First-principles data

La₂Be₂O₅ (lanthanum beryllate) [Ima2] | HSE06 hybrid DFT | calculated least direct gap 4.88 eV
LaHBr₂ [P6₃/mmc] | HSE06+D3 | calculated least direct gap 4.85 eV | density 5.16 g/cm³ | energy above competing phases -42 meV/atom
CaSO4 [I41/amd] | HSE06 hybrid DFT | calculated least direct gap 7.99 eV | density 3.00 g/cm³ | energy above competing phases 22 meV/atom; vs measured: CaSO4 (orthorhombic, Cmcm): density 2.96 g/cm³ (298 K)
K₂SiP₂ [Ibam] | r2SCAN meta-GGA | calculated least direct gap 2.06 eV
Cs5GdSe4 [Pmmn] | DFT (PBE) | calculated least direct gap 1.83 eV
cinnabar HgTe [P3121] | HSE06 hybrid DFT | calculated least direct gap 1.27 eV; vs measured: HgTe (F-43m): band gap 0 eV (a semimetal, at an unstated temperature)
Mg₃PCl₃ [Pm3̄m] | r2SCAN meta-GGA | calculated least direct gap 2.97 eV
K₂NaAlH₅ [Pmm2] | HSE06 hybrid DFT | calculated least direct gap 0.82 eV
Na₂SnS₃ [P2₁] | r2SCAN meta-GGA | calculated least direct gap 1.94 eV
Na2TiO3 [C2/c] | HSE06 hybrid DFT | calculated least direct gap 4.01 eV
K₂NaInF₆ [Fm3̄m] | HSE06 hybrid DFT | calculated least direct gap 7.75 eV
Eu2I3Cl [Pmc21] | r2SCAN+rVV10 | calculated least direct gap 0.93 eV